DFT results

compound  space group  case  experimental value  theory  remark  result
SnSi$_{2}$Ge$_{3}$  Cm  atomic ordering with Cm symmetry  -  revPBE  -  total-energy difference E − E(ordered Imm2) 14.83 meV/atom
AgAl  P-6m2  under biaxial strain of +1.6% in the (0001) plane  unstrained AgAl (R-3m): volume = 17.18 Å³/atom (diffraction)  GGA-PBEsol  -  V/N 16.5 Å3/atom
GeSiO$_{4}$  Cmmm  under biaxial strain of +2% in the (100) plane  -  revPBE  -  calculated electronic band gap 2.60 eV
Sn$_{2}$Cu  Fm-3m  -  -  PBE+D3(BJ)  -  V/N 21.9 Å3/atom
LuInN2  P4/mmm  -  -  PET-OMAD-S (machine-learned potential)  -  lowest zone-center optical phonon frequency (negative if imaginary) 113.7 cm^-1
ZrHf$_{3}$O$_{8}$  P2/m  -  -  DFT-LDA  -  V/N 12.2 Å3/atom
Ni$_{2}$Cu$_{5}$  C2/m  under biaxial strain of -3% in the (001) plane  -  PET-OMat-S (machine-learned potential)  -  V/N 11.1 Å3/atom
K$_{2}$TaNbO$_{6}$  Fm-3m  -  -  GGA-PBE  doubtful: it includes the strain energy of another functional's geometry  E$_{form}$ -2.58 eV per atom
HfTa3Al2C2  P3m1  -  -  MACE-MPA-0 (machine-learned potential)  -  polycrystalline shear modulus in the Voigt-Reuss-Hill approximation 109.8 GPa; Hill-averaged Young's modulus 275.2 GPa; C$_{11}$ 344.6 GPa; C$_{12}$ 127.3 GPa; C$_{13}$ 113.0 GPa; C$_{33}$ 285.9 GPa
PbSi$_{6}$C  P1  -  -  PET-OMat-S (machine-learned potential)  -  E$_{form}$ 0.29 eV per atom
In$_{5}$AlP$_{6}$  P3m1  -  -  GGA-PBE  -  lattice parameter a 4.158 angstrom; c lattice constant 20.38 angstrom; calculated density 4.282 g/cc; avg. NN distance r$_{NN}$ 2.524 angstrom
Cu4SnSiO8  P2/m  -  -  GGA-PBEsol  -  DOS near E$_{F}$ (about ±0.4 eV) 0.622 states/eV per atom
half-Heusler ScPdSb  F-43m  -  -  GGA-PBEsol  -  calculated lowest direct bandgap 1.189 eV
Sn$_{2}$GeSiO$_{8}$  Pm  under biaxial strain of +1.5% in the (001) plane  -  GW (G₀W₀@PBE)  -  calculated lowest direct bandgap 2.559 eV
Ti$_{4}$Al$_{2}$CN  P-3m1  at p = 10 GPa  -  r2SCAN+rVV10  -  density of states at the Fermi level 0.443 states/eV per atom
Y$_{3}$Al$_{4}$N$_{7}$  C2/m  -  -  PET-OMat-S (machine-learned potential)  without LO-TO splitting  highest optical phonon frequency at Γ 818 cm^-1
MgZn$_{5}$S$_{6}$  P3m1  -  -  GGA-PBE  -  E$_{form}$ -0.92 eV per atom
CsKAgSbCl$_{6}$  F-43m  -  -  r2SCAN+rVV10  -  V/N 29.4 Å3/atom
CdZnO2  P3m1  +1.5% biaxial strain in the (0001) plane  -  GGA-PBEsol  -  V/N 14.1 Å3/atom
In$_{6}$AlP$_{7}$  I-4m2  under biaxial strain of +3% in the (001) plane  -  DFT-LDA  -  strain component in the direction normal to (001) -3.507 %
Pb$_{2}$ZrHfO$_{6}$  P4/mmm  -  -  HSEsol  -  calculated lowest direct bandgap 3.391 eV
Ta$_{3}$N$_{5}$ (tritantalum pentanitride)  Imm2  under biaxial strain of -1.5% in the (001) plane  unstrained Ta3N5 (Cmcm): volume = 12.82 Å³/atom (diffraction)  GGA-PBEsol  -  V/N 11.1 Å3/atom
ZnFePBr  -  freestanding sheet  -  GGA-PBEsol  not the ground state  avg. NN distance r$_{NN}$ 2.369 angstrom; distance between the outermost atomic planes 3.274 angstrom; lattice parameter a 3.454 angstrom; unit cell dimension b 3.912 angstrom; avg. NN distance at the Zn site (8 neighbors) 2.553 angstrom
Sb4SeTe5  R-3m  -  -  rev-vdW-DF2  -  E$_{form}$ -0.16 eV per atom
Ti2AlRuO6  R3  -  -  rSCAN  doubtful: the average over energy may be far from the value at the Fermi level itself, and can even change the other way  DOS near E$_{F}$ (about ±0.2 eV) 0.438 states/eV per atom
CoPtAl$_{2}$  P2/m  -  -  GGA-PBE  doubtful: it includes the strain energy of another functional's geometry  E$_{form}$ -0.71 eV per atom
HfZrO$_{4}$ (hafnium zirconate)  -  freestanding sheet, in-plane uniaxial ε = +1%, ⊥ shortest lattice translation  -  GGA-PBEsol  -  CBM depth below vacuum 3.40 eV
Ca$_{2}$NBr (calcium nitride bromide)  R-3m  under biaxial strain of +1.5% in the (0001) plane  -  GGA-PBEsol  -  V/N 20.2 Å3/atom
Ba$_{3}$SO$_{6}$  -  freestanding sheet  -  GGA-PBEsol  -  CBM effective mass 0.63 mₑ
AsTe  Fm-3m  -0.5% biaxial strain in the (111) plane  -  GGA-PBE  -  calculated electronic band gap 0.00 eV
Bi$_{3}$SbTe$_{6}$  -  freestanding sheet  -  GGA-PBE  -  ionization potential 5.20 eV
Sr$_{2}$ZrSnO$_{6}$  P4/mmm  -  -  DFT-LDA  doubtful  harmonic average of the effective mass of holes over crystal directions 1.125 mₑ